First-principles data

WLaO$_4$ (C2/c, no. 15); SevenNet-0 (machine-learned potential); average volume per atom: 14.2 Å³ per atom
Ni$_4$ErMg (F-43m, no. 216); PET-OMat-S (machine-learned potential); average volume per atom: 14.0 Å³ per atom
W$_2$ZrHfC$_4$ (P2/m, no. 10); GGA-PBEsol; average volume per atom: 11.2 Å³ per atom
TiTa$_2$Si$_3$C$_6$ (P3m1, no. 156), +1% (11-20) biaxial strain; r²SCAN; average volume per atom: 12.2 Å³ per atom
InSbF$_6$ (C2/m, no. 12), under uniaxial strain of -1.5% in the [100] direction; HSE; average volume per atom: 18.8 Å³ per atom
Ni$_2$Pt$_3$CoSi$_3$ (Imm2, no. 44); HSE; average volume per atom: 13.3 Å³ per atom
cubic perovskite BaNbO3 (Pm-3m), +1% biaxial strain in the (110) plane; r²SCAN; average volume per atom: 13.9 Å³ per atom [experiment: unstrained BaNbO3 (Pm-3m): volume = 13.18 Å³/atom (diffraction)]
Hg$_6$Mg$_2$S$_5$Se$_3$ (P3m1, no. 156); r²SCAN; average volume per atom: 26.5 Å³ per atom
MgHg3S4 (R3m), +1.6% biaxial strain in the (0001) plane; r²SCAN; average volume per atom: 25.7 Å³ per atom
W$_2$VTa (Fm-3m, no. 225); r²SCAN; average volume per atom: 15.7 Å³ per atom
MnFe2PtNi2 (P4mm); r²SCAN (remark: doubtful); average volume per atom: 12.6 Å³ per atom
tetragonal CsO2 (I4/mmm), +1.2% biaxial strain in the (001) plane; GGA-PBEsol; average volume per atom: 22.7 Å³ per atom [experiment: unstrained CsO2 (I4/mmm): volume = 24.55 Å³/atom (diffraction)]
Al$_2$InTlPo$_4$ (P4/mcc, no. 124); r²SCAN; average volume per atom: 33.6 Å³ per atom
Ba2AgAuIn (Imm2); GGA-PBEsol; average volume per atom: 29.8 Å³ per atom
CoIrZr (Imma, no. 74); GGA-PBEsol; average volume per atom: 14.8 Å³ per atom
gray Se; r²SCAN+D3(BJ); average volume per atom: 27.0 Å³ per atom [experiment: volume = 27.10 Å³/atom (diffraction)]